crystal & space group & measured & method & remark & top optical phonon [cm⁻¹] \\
\hline
NaHSeO4 & P21/c & - & DFT-r2SCAN & without LO-TO splitting & 3146 \\
BaGa$_{2}$B$_{2}$O$_{7}$ & Cmcm & - & DFT-r2SCAN & without LO-TO splitting & 1386 \\
hexagonal Laves phase MoBe$_{2}$ & - & - & DFT-r2SCAN & without LO-TO splitting & 694 \\
cadmium disulfate (CdS$_{2}$O$_{7}$) & P2$_{1}$/c & - & DFT-r2SCAN & without LO-TO splitting & 1320 \\
La$_{3}$PdGa$_{5}$O$_{14}$ & P321 & - & DFT-r2SCAN & has imaginary modes; without LO-TO splitting & 764 \\
SrCdAsH & P63mc & - & DFT-r2SCAN & without LO-TO splitting & 1275 \\
thallium(I) triiodide (TlI$_{3}$) & Pnma & - & r2SCAN+rVV10 & without LO-TO splitting & 154 \\
CdZnSe$_{2}$ & R3m & - & r2SCAN+rVV10 & without LO-TO splitting & 214 \\
Cu$_{2}$SiSe$_{2}$S & Cmc2$_{1}$ & - & DFT-r2SCAN & without LO-TO splitting & 441 \\
TiNbO$_{4}$ & C2/m & - & r2SCAN+U & without LO-TO splitting & 823 \\
CdI2-type cobalt bromide & - & - & r2SCAN+U+rVV10 & without LO-TO splitting & 203 \\
CaC6 & R-3m & highest zone-centre phonon = 1511 cm⁻¹ (stage-1 graphite intercalation compound, Raman scattering) & DFT-r2SCAN & without LO-TO splitting & 1463 \\
Sr$_{2}$GaNbO$_{6}$ & Fm$\bar{3}$m & - & DFT-r2SCAN & has imaginary modes; without LO-TO splitting & 851 \\
BaAg2SiSe3S & P1 & - & r2SCAN+rVV10 & without LO-TO splitting & 496 \\
RbAl(NH$_{2}$)$_{4}$ & P4/n & highest zone-centre phonon = 3400 cm⁻¹ (infrared spectroscopy) & r2SCAN+rVV10 & without LO-TO splitting & 3553 \\
Mn$_{2}$TiSe$_{6}$ & C2/m & - & r2SCAN+rVV10 & has imaginary modes; without LO-TO splitting & 306 \\
BiMgF$_{5}$ & C2/c & - & DFT-r2SCAN & without LO-TO splitting & 552 \\
Ag$_{2}$PdIrF$_{8}$ & P$\bar{1}$ & - & DFT-r2SCAN & without LO-TO splitting & 579 \\
La2CF2 & P-3m1 & - & DFT-r2SCAN & without LO-TO splitting & 470 \\
NiTa2O6 & P321 & - & r2SCAN+U & without LO-TO splitting & 887 \\
Cs$_{2}$V$_{4}$O$_{9}$ & P4$_{2}$/m & - & r2SCAN+U & without LO-TO splitting & 1022 \\
TaTeO$_{5}$ & P1 & - & DFT-r2SCAN & without LO-TO splitting & 923 \\
Zr11Os4 & Fm-3m & - & DFT-r2SCAN & without LO-TO splitting & 233 \\
InGaF6 & R-3 & - & DFT-r2SCAN & without LO-TO splitting & 628 \\